crystal; symmetry; theory; volume [Å³/atom]; expt.
NiBa3Sb2O9; P63mc; r²SCAN+D3; 14; volume 14.15 Å³/atom (diffraction)